Sr2AuSb (Fm-3m) by AM05 -> volume per atom 29.7 Å^3/atom
Zn3S2Se (Imm2) by DFT-LDA -> heat of formation -0.85 eV/atom
CdZn3Te4 (P-4m2), ε_biax = -0.8% in the (001) plane by CAM-B3LYP -> computed bandgap energy 4.49 eV
ZnO (F-43m), -1.6% biaxial strain in the (110) plane by GGA-PBEsol -> volume per atom 11.6 Å^3/atom [measured: unstrained ZnO (P63mc): volume = 11.90 Å³/atom (293 K, diffraction)]
chalcopyrite copper aluminum diselenide by MACE-MPA-0 (machine-learned potential) -> volume per atom 22.3 Å^3/atom [measured: volume = 21.54 Å³/atom (diffraction)]
HgCd4SSe4 (R3m) by HSE06 hybrid DFT (remark: without LO-TO splitting) -> maximum zone-center phonon frequency (no LO-TO splitting) 275 cm⁻¹
Zn2Y6Ga3Si (I4mm) by r2SCAN meta-GGA -> N(E) within ~0.4 eV of E_F 0.481 states/eV per atom
Cs2TeCl4I2 (I4/mmm) by HSE06 hybrid DFT -> computed bandgap energy 2.32 eV
In2Al5P7 (R3m) by Hartree-Fock -> computed bandgap energy 7.22 eV
Y2PtCu (Amm2) by r2SCAN meta-GGA -> cell length a 4.402 Å, unit-cell edge length b 3.827 Å, lattice parameter c 10.39 Å, density 8.282 g/cm³, mean nearest-neighbor separation 2.830 Å
Cd2SiS4 (I-42m), +3% axial strain along [100] at fixed cross-section by r2SCAN meta-GGA -> minimum optical phonon frequency ω_min at the Γ point (imaginary modes negative) 61.21 cm⁻¹, mean high-frequency relative permittivity 4.805, n_∞ (orientational average) 2.192
Zr2TaN3 (Immm), cell parameters taken from Zr2VN3 by AM05 -> N(E) within ~0.2 eV of E_F 0.352 states/eV per atom